First-principles data

VMo3N2 (C2/m) was studied in LDA, where its formation enthalpy equals -0.7 eV atom⁻¹.
In$_2$GaAlN$_4$ (Pc) (+1.6% biaxial strain parallel to (001)) was studied in PBEsol, where its unit-cell edge length a equals 5.810 Å, its unit cell dimension b equals 6.792 Å, its unit-cell edge length c equals 5.684 Å, its theoretical density equals 5.985 g/cc, its average distance from each atom to its closest neighbor equals 1.986 Å and its smallest first-neighbour distance of nitrogen equals 1.913 Å.
Ta4InTe4Se4 (F-43m) was studied in r²SCAN, where its theoretical density equals 8.034 g/cc, its average distance from each atom to its closest neighbor equals 2.609 Å, its unit-cell edge length a equals 11.12 Å and its average distance from the In site to its 4 nearest neighbors equals 2.703 Å.
W$_7$Co (Im$\bar{3}$m) was studied in PBEsol, where its mean density of states in a window of roughly ±0.2 eV centred on E$_F$ equals 0.706 states/eV per atom, its spin polarization ratio near the Fermi energy equals -15.00 % and its max. atomic spin moment m$_s$ equals 1.217 μ_B.
LiCu$_2$VO$_3$ (Pnnm) was studied in PBE+U, where its V/N equals 12 Å^3/atom.
When Co (Fm-3m) is measured, the saturation moment per atom is 1.7 μB (fcc, bulk phase value). Co (Fm-3m) (started as fcc) was studied in LDA, where its magnetization M equals 1.6 μB per atom.
Experimentally, LiCl (Fm-3m) at ambient pressure has a volume of 17.00 Å³/atom (diffraction). Within r²SCAN, rock-salt LiCl (under 1.5 GPa) is found to have a V/N of 16 Å^3/atom.
Li5AlN2Te (P4/mmm) was studied in LDA, where its V/N equals 14 Å^3/atom.
In experiments on La2ZnTiO6 (P21/c), the volume is 12.33 Å³/atom (diffraction). Within PBEsol, La2ZnTiO6 (Fm-3m) is found to have a V/N of 12 Å^3/atom.
TiAgAl2 (Fm-3m) was studied in PET-OMat-S (machine-learned potential), where its incompressibility equals 98 GPa.
Within PBEsol, Ba$_2$Fe$_4$P$_3$Br$_3$ (Amm2) (uniaxial [100] strain of +3%) is found to have a V/N of 22 Å^3/atom.
Experimentally, SiC (P63mc) has a formation enthalpy of -66.6 kJ/mol (4H). 4H-SiC (relaxed from P63mc polymorph 1) was studied in optB88-vdW (remark: doubtful: it includes the strain energy of another functional's geometry), where its formation enthalpy equals -0.3 eV atom⁻¹.
211 MAX phase Nb$_2$AlC was studied in r²SCAN, where its V/N equals 15 Å^3/atom.
Sn$_3$GeSi$_2$N$_8$ (Pm) (+0.75% biaxial strain parallel to (100)) was studied in PBE0@PBE, where its theoretical E$_g$ (direct) equals 3.236 eV.
GaTa (Cmmm) (uniaxial [010] strain of +1.5%) was studied in rSCAN, where its V/N equals 16 Å^3/atom.
NaO (Immm) (-3.6% biaxial strain parallel to (010)) was studied in PBEsol, where its electron effective mass m* equals 0.75 mₑ.